Computed values

* MnTi2S6 [P-3m1]: r2SCAN+rVV10 (remark: the magnetic order is undecided) largest site-resolved magnetic moment 3.04 Bohr magnetons, magnetisation μ0M 0.21 T, lowest energy among non-FM spin configurations, referenced to FM 0.0 meV per magnetic atom
* PbHfSe3 [P21/m]: r2SCAN+rVV10 density 7.17 g/cm³, energy relative to the most stable decomposition products 61 meV/atom, cohesive energy 4.71 eV per atom
* NaLiCo2N2 [P-4m2]: r2SCAN atomic volume 12.9 Å3/atom
* BiTaO4 [C2/c]: HSE06 calculated min. direct gap 4.40 eV [measured: BiTaO4 (P-1): band gap = 3.06 eV (powder, UV-vis diffuse reflectance)]
* La4O4Se3 [Amm2]: r2SCAN density 6.10 g/cm³, energy relative to the most stable decomposition products -37 meV/atom, cohesive energy 6.28 eV per atom [measured: density = 6.18 g/cm³ (X-ray density)]
* Co5NiPt2 [P4/mmm], double counting: fixed, kelvin: 1200: PBEsol+DMFT at 1200 K with a fixed double counting magnetic-ion share of the DMFT DOS at the gap edge where that share is smaller (0 if gapless or if a wide band sets the gap) 0.0 %
* Na3TaTe4 [P-43m]: r2SCAN net magnetic moment μ 0.00 μ_B/atom
* CoF4 [I4/mmm]: r2SCAN+U density 3.68 g/cm³, energy relative to the most stable decomposition products 50 meV/atom, total density of states (TDOS) at EF 0.10 per eV per atom
* Y3Au3Sb4 [I-43d]: PBE net magnetic moment μ 0.00 μ_B/atom
* SrBe2TeO6 [R-3]: r2SCAN calculated min. direct gap 4.58 eV
* LaIr2P2 [P4/nmm]: r2SCAN compression modulus 186 GPa
* LiHSe [P4/nmm]: r2SCAN+rVV10 enthalpy of formation -0.69 eV per atom
* Li6Mg2Mn3O8 [C2]: r2SCAN largest site-resolved magnetic moment 3.84 Bohr magnetons, magnetisation μ0M 0.00 T, lowest energy among non-FM spin configurations, referenced to FM -159 meV per magnetic atom
* ThCrAsN [P4/nmm]: r2SCAN atomic volume 18.6 Å3/atom
* Hg2CuTi-type Mn2CoSb: r2SCAN rigidity modulus 27 GPa, E 73 GPa
* sulvanite-type Cu3TaTe4: r2SCAN+rVV10 density 7.12 g/cm³, energy relative to the most stable decomposition products -70 meV/atom, cohesive energy 4.14 eV per atom
* Ni2Si3P [Pn-3m]: PBE density 4.72 g/cm³, energy relative to the most stable decomposition products 130 meV/atom, cohesive energy 4.71 eV per atom, total density of states (TDOS) at EF 0.38 per eV per atom
* Ba4Cu3FeO8 [P42/mmc]: r2SCAN density 6.23 g/cm³, energy relative to the most stable decomposition products 15 meV/atom, cohesive energy 4.94 eV per atom
* CsAg3S2 [R-3m]: PET-MAD, harmonic (on a structure that the potential relaxed and DFT didn't) frequency of the softest zone-centre optic mode with a machine-learning interatomic potential (negative when imaginary) 35 cm^-1, ω_max(Γ) (MLIP, no LO-TO splitting) 327 cm^-1, phonon ω_min over cell-doubling q (ML potential, < 0 if imaginary) -26 cm^-1, imaginary soft-mode frequency from an ML potential (most negative value, 0 if none) -26 cm^-1, maximum phonon frequency (machine-learning potential) 329 cm^-1
* Ba3CoFe2O9 [P63mc]: r2SCAN atomic volume 12.5 Å3/atom
* Mn2ThSi4O12 [P4/nbm]: r2SCAN+U+rVV10 enthalpy of formation -3.07 eV per atom
* RbFe2S3 [Cmcm]: HSE06 calculated bandgap energy 2.43 eV
* K2Pt3S4 [Fddd]: PBEsol atomic volume 23.3 Å3/atom
* Tl2PbSnF6 [P1]: HSE06 calculated min. direct gap 3.81 eV